When unstrained Sb2Te3 (rhombohedral, R-3m) is measured, the highest zone-centre phonon is 165 cm⁻¹ (Raman spectroscopy). With rVV10, we obtain for rhombohedral antimony tritelluride (+3.6% shear deformation between [11$\bar{2}$0] and [0001]) (remark: without LO-TO splitting) a top zone-centre optical mode of 156 1/cm.